Simulation summary

We ran HSE06 + SOC on holes in CsPt2Se3 [R-3m] and found that its peak τ-scaled power factor σS²/τ at 300 K is 13 ×10¹⁰ W/(m K² s), its peak τ-scaled power factor σS²/τ at 600 K is 26 ×10¹⁰ W/(m K² s) and its peak τ-scaled power factor σS²/τ at 900 K is 37 ×10¹⁰ W/(m K² s). When ScIn2AlO6 [R3] is calculated with r2SCAN, the elastic modulus c11 is 349 GPa, the elastic modulus c12 is 160 GPa, the elastic modulus c13 is 114 GPa, the elastic modulus c33 is 265 GPa, the elastic modulus c44 is 89.3 GPa and the elastic modulus c14 is 9.9 GPa. We ran r2SCAN on 27R-SiC and found that its highest phonon frequency ω_max is 978 1/cm, its highest LO phonon frequency at Γ is 978 1/cm, its mean phonon frequency is 602 1/cm, its Debye temperature from the mean phonon frequency is 1155 K, its largest frequency gap in the phonon band structure is 109 1/cm and its ZPVE is 112.0 meV atom⁻¹. Experiment gives SiC (3-layer polytype, F-43m) a Debye temperature of 1110 K (calorimetric, T→0 limit from published cryogenic heat capacities). Experiment gives SiC (cubic, F-43m) a zone-centre LO phonon of 972 cm⁻¹. When TlAs2O6 [P-31m] (at 600 K) is calculated with r2SCAN, the median heat-carrier speed in the least thermally conductive direction is 1.8 km/s and the median τ_ph (heat carriers, lowest-κ direction) is 11 ps. When Sr2Ca(BO3)2 [C2/m] is calculated with r2SCAN (remark: without LO-TO splitting), the highest phonon wavenumber at q = 0 (without LO–TO splitting) is 1265 1/cm. When conduction electrons in SrCa3Sn4O12 [Pm] is calculated with r²SCAN + SOC, the thermoelectric power at 300 K and a carrier density of 1e+18 cm⁻³ is -378 μV K⁻¹, the thermoelectric power at 300 K and a carrier density of 1e+19 cm⁻³ is -190 μV K⁻¹ and the thermoelectric power at 300 K and a carrier density of 1e+20 cm⁻³ is -57 μV K⁻¹. We ran r2SCAN on AgPtAsO6 [P-31c] and found that its phonon free energy F_ph(50 K) is 70 meV atom⁻¹, its phonon free energy F_ph(100 K) is 69 meV atom⁻¹, its phonon free energy F_ph(200 K) is 60 meV atom⁻¹, its phonon free energy F_ph(298 K) is 45 meV atom⁻¹, its phonon free energy F_ph(600 K) is -38 meV atom⁻¹ and its phonon free energy F_ph(1000 K) is -203 meV atom⁻¹. We ran r2SCAN on SrAg2RuF8 [P2/m] and found that its constant-volume specific heat (Cv, 298 K) is 0.470 kJ/(kg K). When Tm(SeO3)F [P21/c] is calculated with r2SCAN (remark: 4f levels left out), the calculated smallest direct band-gap energy E_g,dir is 5.02 eV. We ran r2SCAN on ZnHfN2 [I-42d] and found that its position of the strongest infrared absorption band is 579 1/cm, its intensity of the strongest infrared line is 1527 km/mol, its combined IR intensity of all vibrational modes is 4018 km/mol and its highest infrared-active longitudinal optical mode frequency is 749 1/cm. We ran r2SCAN on YScF6 [Fm-3m] and found that its mean on-site interatomic force constant (IFC) for Y is 284 N/m, its mean on-site interatomic force constant (IFC) for Sc is 325 N/m and its mean on-site interatomic force constant (IFC) for F is 105 N/m. We ran r²SCAN + SOC on ordered GeSe0.25S0.75 [P-1] (remark: The undoped crystal's own electrons and holes change the coefficient by 10 μV/K or more up to 10¹⁸ per cm³ at 900 K, and the second set's often at heavier doping and lower temperature too. Those values hang on the gap, and on giving electrons and holes the same relaxation time. r2SCAN usually makes a gap too narrow. HSE06 gives these bands a gap of 1.60 eV) and found that its undoped electrical conductivity over relaxation time along the best-conducting direction at 600 K is 8.5e-05 ×10¹⁸ per Ω m s, its undoped electrical conductivity over relaxation time along the best-conducting direction at 900 K is 0.0095 ×10¹⁸ per Ω m s, its undoped σ/τ along the second-best conducting axis at 600 K is 3.7e-05 ×10¹⁸ per Ω m s, its undoped σ/τ along the second-best conducting axis at 900 K is 0.0047 ×10¹⁸ per Ω m s, its undoped σ/τ along the least conducting axis at 600 K is 2.7e-05 ×10¹⁸ per Ω m s and its undoped σ/τ along the least conducting axis at 900 K is 0.0038 ×10¹⁸ per Ω m s.